First-principles data

- CaPd3Au2 in P6/mmm: DFT-r2SCAN theoretical bandgap 0.00 eV
- Nb2Se9 in P-1: DFT-HSE06 theoretical bandgap 1.48 eV
- NaCuO2 (sodium cuprate(III)) in C2/m: HSEsol theoretical bandgap 2.57 eV
- In3GeO6 in Cmc21: DFT-r2SCAN theoretical bandgap 0.00 eV
- kesterite Ag2ZnGeS4 in I-4: DD-RSH-CAM with spin-orbit coupling theoretical bandgap 2.67 eV [observed: Ag2ZnGeS4 (tetragonal, I-42m): band gap 2.5 eV]
- huntite-type terbium gallium borate: DFT-HSE06 (remark: 4f levels left out) theoretical bandgap 6.70 eV
- In2HfO5 in Cmcm: DFT-HSE06 theoretical bandgap 4.05 eV
- CaO3 in Aea2: DFT-HSE06 theoretical bandgap 4.68 eV
- Rb2Be2Si2O7 in Pnn2: DFT-HSE06 theoretical bandgap 6.23 eV
- PtBe7Sn8As16 in I-4: r2SCANh theoretical bandgap 0.00 eV
- PtSi7O16 in C2: DFT-HSE06 theoretical bandgap 2.07 eV
- Ho3GaS6 in Cmc21: DFT-r2SCAN (remark: 4f levels left out) theoretical bandgap 2.49 eV [observed: band gap 3.03 eV (powder, optical absorption edge)]
- Cd4TeS3 in I-42m: DD-r2SCANH with spin-orbit coupling theoretical bandgap 2.11 eV
- Ba2PO3N in Pnma: r2SCANh theoretical bandgap 4.83 eV
- Al2TeS2 in I41md: r2SCAN+rVV10 theoretical bandgap 3.08 eV
- Pr24Mg7In in P4/mmm: DFT-r2SCAN (remark: 4f levels left out) theoretical bandgap 0.00 eV